Computed values

formula  symmetry  system  method  remark  result  expt.
In2Sc4AlN7  Imm2  -  PET-OMat-S (machine-learned potential)  -  ΔE_f -1.1 eV atom⁻¹  -
HfMoO5  Pmn2_1, #31  (100)-oriented surface, film thickness 3.8 Å  PET-MAD-S 1.6 (machine-learned potential)  -  γ_surf 0.4 J m⁻²  -
HfSiO4  F-43m  (110) surface, 11.6 Å film  PBEsol  -  EA 4.6 eV  -
copper indium disulfide (CuInS2)  Ama2, #40  -  SevenNet-0+D3(BJ) (machine-learned potential)  -  ΔE_f -0.5 eV atom⁻¹  CuInS2 (I-42d): formation enthalpy -222 kJ/mol (give or take 0.034, from 902 to 1,110 K, by Knudsen-cell mass spectrometry)
K2SnTe3  Cmce, #64  -  MACE-MPA-0 (machine-learned potential)  -  volume per atom 39 A^3/atom  volume 36.01 Å³/atom (170 K, diffraction)
PtSTe  P3m1, #156  (11-20)-oriented surface, film thickness 9.6 Å  r2SCAN  -  electron work function 5.2 eV  -
GeSbScTe4  R3m, #160  two-dimensional structure, 1 monolayer  rev-vdW-DF2  doubtful  EA 4.6 eV  -
tausonite (strontium titanium trioxide)  -  neutral missing strontium atom (V_{Sr}), 40-atom simulation cell, with respect to the elemental phases  PBEsol  -  formation enthalpy 8.8 eV  -
Cs2CdCl2F2  I4/mmm  -  PBE+D3(BJ)  -  Debye characteristic temperature from elastic data 165.4 K  -
Cu2In2SSe2Te  C2, #5  -  PET-MAD-S 1.6 (machine-learned potential)  -  K_0 57 GPa  -
HfZr  -  (11-20) surface slab, slab thickness of about 10 Å  PBE  -  electron work function 3.1 eV  -
Sn4SiGe3  Pm  neutral Sn vacancy (site 1 of 4), 32-atom cell  PBEsol  -  N(E) within ~0.4 eV of E_F 0.287 states/eV per atom  -